Calculated properties

* ordered GaP0.25As0.75 (#215): vdW-DF2 volume per atom 25.4 A^3/atom
* hexagonal diamond Si (P63/mmc), at 8 GPa: PET-OMat-S (machine-learned potential) volume per atom 18.9 A^3/atom; vs observed: Si (Fd-3m) at ambient pressure: volume 20.02 Å³/atom (diffraction)
* zinc-blende CdS (F-43m), -1% biaxial strain in the (111) plane: revPBE+D3(BJ) volume per atom 24.4 A^3/atom; vs observed: unstrained CdS (F-43m): volume 24.81 Å³/atom (diffraction)
* Al2BAs3 (#119), (110) biaxial strain, ε = -1%: GGA-PBEsol volume per atom 19.4 A^3/atom
* NaHgF2 (#166): r²SCAN volume per atom 15.8 A^3/atom
* scheelite-type NaO4I (I41/a): MACE-MPA-0 (machine-learned potential) volume per atom 16.0 A^3/atom; vs observed: volume 14.18 Å³/atom (diffraction)
* Li2CN2 (#139), (001) biaxial strain, ε = +1.5%: PET-MAD-S 1.6 (machine-learned potential) volume per atom 11.9 A^3/atom; vs observed: unstrained Li2CN2 (I4/mmm): volume 11.78 Å³/atom (diffraction)
* CdSe (#36): GGA-PBEsol volume per atom 28.3 A^3/atom; vs observed: CdSe (P63mc): volume 28.05 Å³/atom (diffraction)
* B1 ZnSe: GGA-PBEsol volume per atom 18.2 A^3/atom; vs observed: ZnSe (F-43m): volume 22.55 Å³/atom (diffraction)
* wurtzite ZnO (P63mc), -2% uniaxial strain along [0001]: PBEsol+D3 volume per atom 11.6 A^3/atom; vs observed: unstrained ZnO (P63mc): volume 11.90 Å³/atom (293 K, diffraction)
* AlB2-type ZrB2, (11-20) biaxial strain, ε = -0.8%: PET-OMat-S (machine-learned potential) volume per atom 10.2 A^3/atom; vs observed: unstrained ZrB2 (P6/mmm): volume 10.18 Å³/atom (diffraction)
* Pb2SnS2Se (#139), (001) biaxial strain, ε = +1.5%: SCAN volume per atom 27.2 A^3/atom
* alpha-B6O, (0001) biaxial strain, ε = -3%: PET-OMAD-S (machine-learned potential) volume per atom 6.9 A^3/atom; vs observed: unstrained B6O (R-3m): volume 7.37 Å³/atom (diffraction)
* NiRu (#166): r²SCAN volume per atom 12.2 A^3/atom
* alpha-GeTe: GGA-PBE volume per atom 28.7 A^3/atom; vs observed: GeTe (Fm-3m): volume 27.16 Å³/atom (diffraction)
* CaCN2 (R-3m): r²SCAN volume per atom 14.6 A^3/atom; vs observed: volume 14.54 Å³/atom (diffraction)